With CAM-B3LYP, we obtain for HfPb2GeO8 (Pmmm) (on the lattice of HfSn2GeO8) a calculated energy gap of 5.2 eV.

With PBEsol, we obtain for Rb₃AuBr₂ (Immm) a static dielectric constant κ of 6.

With PBEsol, we obtain for Y₂S₃ (P-3m1) a cell volume per atom of 23 Å^3/atom. Measurements on Y2S3 (P21/m) find a volume of 23.57 Å³/atom (293 K, diffraction).

Calculations on MnFe2Ni (P4/mmm) (at 2.5 GPa) with HSE06 (remark: without LO-TO splitting) yield a highest optical phonon frequency at Γ of 300 cm-1.

With PBEsol on HSE06 bands + SOC, we obtain for TiSnS4 (I-4) a directionally averaged electron mobility at 300 K of 42.54 cm²/Vs, a μe in the basal plane at 300 K of 39.14 cm²/Vs, a μe along c at 300 K of 49.35 cm²/Vs, a directionally averaged hole mobility at 300 K of 20.92 cm²/Vs, a hole mobility perpendicular to the c axis at 300 K of 18.84 cm²/Vs and a c-axis μp at 300 K of 25.09 cm²/Vs.

Calculations on KCa₂InCl₆ (R3) (using the KCa₂InBr₆ cell parameters) with HSE06 yield a calculated energy gap of 5.0 eV.

With r2SCAN+D3(BJ), we obtain for SrO (P6₃/mmc) a max. Γ phonon freq. (computed cell) of 486.9 cm-1.

Calculations on CdAl₄As₄S (R3m) with LDA yield a directionally averaged hole effective mass (harmonic mean) of 0.272 mₑ.

Calculations on ScHfSbO₆ (P312) with DD-r2SCANH+SOC yield a calculated energy gap of 5.9 eV.

Calculations on Na₂AgBi (Cmcm) with PET-OMAD-S+D3(BJ) (machine-learned potential) yield a cell volume per atom of 25 Å^3/atom.

With MACE-MPA-0 (machine-learned potential), we obtain for KAg2SbSe4 (I-42m) a cell volume per atom of 30 Å^3/atom.

With EV93, we obtain for PtSiS3 (C2/m) a conduction-band effective mass of 0.67 mₑ.

Calculations on MnCo2Ge (Fm-3m) (at 10 GPa) with AM05 yield a cell volume per atom of 11 Å^3/atom.

With r2SCAN+rVV10, we obtain for TaNbC₂ (I4₁/amd) a density of electronic states g(E) within roughly 0.2 eV on either side of the Fermi level of 0.330 states/eV per atom.

With MS-PBEl, we obtain for IrPt₄ (I4/m) (uniaxially strained by -1% along [110]) a calculated energy gap of 0.0 eV.

Calculations on TaWRu4Ir2 (C2/m) with PBEsol yield a bulk modulus K of 341 GPa.

With r2SCAN, we obtain for Mg₂YSi₂ (P4/mmm) (biaxial ε∥ = +1.6%, (001) plane) a lowest ω_opt(Γ) (< 0 if imaginary) of 135.5 cm-1.

With TPSS, we obtain for AuCu₂In (P4/mmm) (remark: doubtful: it includes the strain energy of another functional's geometry) a ΔEf of -0.1 eV per atom.

With r2SCAN, we obtain for PbZn₃Se₃Te (Pmm2) a lowest ω_opt(Γ) (< 0 if imaginary) of 12.97 cm-1.

Calculations on Sr₂TeF₂ (I4/mmm) with PET-MAD-S 1.6 (machine-learned potential) (remark: without LO-TO splitting) yield a highest optical phonon frequency at Γ of 298 cm-1.

Calculations on AgInAt₄ (I-4) (biaxial ε∥ = +0.8%, (001) plane) with r2SCAN0+SOC yield a calculated direct gap Eg,dir of 2.106 eV.

Calculations on Mn₂Ge (P6₃/mmc) with PBEsol yield a cell volume per atom of 12 Å^3/atom.

With r2SCAN, we obtain for Sb₄BNAs₄ (I-4) a lowest ω_opt(Γ) (< 0 if imaginary) of 69.50 cm-1.

Calculations on Ta₂WMo (Fm-3m) with PBEsol yield a Drude plasma energy ħω_p averaged over directions of 8.116 eV and a bulk resistivity × MFP, directional mean of 6.789 10⁻¹⁶ Ω m².

With PBEsol, we obtain for Hf₂TiGeC₄ (P3m1) (remark: without LO-TO splitting) a highest optical phonon frequency at Γ of 749 cm-1.

With PBEsol, we obtain for Rb₂Sc₂F₄Br₃Cl (I4mm) (biaxial ε∥ = -4.5%, (001) plane) a calculated energy gap of 3.5 eV.

Calculations on cubic TiC with r2SCAN yield a unit cell dimension a of 4.333 Å, a calculated density of 4.889 g/cm^3, a mean nearest-neighbor separation of 2.167 Å and an avg. distance from Ti to its 6 NNs of 2.167 Å. Measurements on TiC (Fm-3m) find a = 4.319 Å (NaCl type) and a density of 4.8 g/cm³.

With HISS+SOC, we obtain for Au3InSnBi (R3) (+5.4% shear strain between [11-20] and [1-100]) a density of electronic states g(E) within roughly 0.2 eV on either side of the Fermi level of 0.300 states/eV per atom, an elastic strain energy of 1.740 meV/atom and a shear component of the stress tensor of 0.457 GPa.

With r2SCAN+D3(BJ), we obtain for VCdBr₄ (C2/m) a directionally averaged hole effective mass (harmonic mean) of 2.426 mₑ and a largest atomic spin magnetic moment of 2.696 μ_B.

With B1WC, we obtain for 3R-MoSe2 (R3m) (-0.75% uniaxial strain along [11-20]) a calculated energy gap of 1.6 eV. In experiments on MoSe2 (R3m), the optical gap is 1.54 eV (nanostructure, 1 layer, photoluminescence).

With r2SCAN, we obtain for Ti₂W₃ (R-3m) a density of electronic states g(E) within roughly 0.2 eV on either side of the Fermi level of 1.068 states/eV per atom, a Drude plasma energy ħω_p averaged over directions of 4.873 eV, a basal-plane Drude plasma energy ħω_p of 4.801 eV, a c-axis Drude plasma frequency of 5.014 eV, a bulk resistivity × MFP, directional mean of 8.149 10⁻¹⁶ Ω m² and a (ρλ)_ab of 8.344 10⁻¹⁶ Ω m².

With r2SCAN, we obtain for Rb₂CdSnBr₆ (R3) a conduction-band effective mass of 0.33 mₑ.